r2SCAN gives the (001) surface of AgO in P21/c (8.1 Å film) a theoretical energy gap of 0.00 eV. As measured, bulk AgO (P21/c) has a band gap of 1.1 eV (upper end of a quoted experimental range).
r2SCAN+rVV10 predicts that a neutral Bi vacancy (site 2 of 2) in GeBi2Se4 in R3m (28-atom cell, from the pure elements) (remark: doubtful) has a defect formation energy of 1.59 eV.
PBEsol predicts that the (11-20) ordered Ge₂.₅Si₁.₅C surface in R3m, #160 (3.6 Å slab) has an electron affinity of 4.64 eV.
r2SCAN gives ordered Ta₀.₅Nb₀.₅N in P321, #150 an average DOS within approximately ±0.4 eV of the Fermi level of 0.116 states/eV per atom.
BLYP predicts that the (0 0 1) GeSi₂ surface in C2/c, #15 (16.2 Å thick hydrogen-passivated film) (remark: doubtful: it includes the strain energy of another functional's geometry) has an E_surf with the bulk solid and H₂ molecules as reference states of 0.054 J m-2.
PBE gives TiMoN₂ in P-6m2, #187 (remark: without LO-TO splitting) an ω_max(Γ) of 581 cm-1.
PBE predicts that the (0 1 0) CrVP₂ surface in Imm2, #44 (7.9 Å slab) (remark: doubtful) has an average DOS within approximately ±0.2 eV of the Fermi level of 0.995 states/eV per atom.
r2SCAN gives a neutral missing Cl atom (site 2 of 2) in CsRbNi₂Cl₆ in P-6m2, #187 (30-site supercell) an avg. 1NN radial relaxation around the defect (+ outward, − inward) of 0.069 angstrom and a maximum displacement of a host atom from its unrelaxed position of 0.186 angstrom.
SevenNet-0 (machine-learned potential) predicts that the (1 0 0) MoGeSi surface in I4mm, #107 (4.9 Å slab) has a surface formation energy of 1.34 J m-2.
PBEsol+D3(BJ) gives InGaO₃ in R32, #155 a cell volume per atom of 11.0 Å3/atom. Measurements on InGaO3 (P63/mmc) find a volume of 11.42 Å³/atom (diffraction).
PBEsol predicts that Mg3Zn3Te2Se4 in Cm has an effective mass of electrons of 0.12 m_0.
r2SCAN+rVV10 predicts that the (0001) ilmenite magnesium titanate surface (13.9 Å slab) has a surface formation energy of 1.40 J m-2.